Calculated properties

With PBEsol, we obtain for paraelectric lithium niobate (R-3c) a mean atomic volume of 10.6 A^3/atom. Experiment gives it a volume of 10.29 Å³/atom (diffraction).

Calculations on Co4 Fe5 Ni3 Pt2 (P4mm) with PBE yield a mean atomic volume of 12.1 A^3/atom.

Calculations on Cd1 Ge2 N4 Sn1 (Cm) with PBEsol yield a mean atomic volume of 13.5 A^3/atom.

Calculations on As2 Ge2 Te5 (P-3m1) (ε_[11-20] = +3%, uniaxial) with LDA yield a mean atomic volume of 26.0 A^3/atom.

Calculations on Cd1 Cu1 Na1 Te2 (P-4m2) with PBEsol yield a mean atomic volume of 27.4 A^3/atom.

Calculations on Fe1 Pt3 (Cmmm) ((001) plane strained biaxially by +1.5%) with PET-OMat-S (machine-learned potential) yield a mean atomic volume of 15.2 A^3/atom. In the lab, unstrained Fe1 Pt3 (Pm-3m) shows a volume of 14.42 Å³/atom (diffraction).

With PBE+U, we obtain for F1 Li4 O4 V1 (Cc) a mean atomic volume of 11.5 A^3/atom.

Calculations on Ge1 N4 O2 Si1 Ti2 (P1) ((001) plane strained biaxially by +1%) with PBEsol yield a mean atomic volume of 15.0 A^3/atom.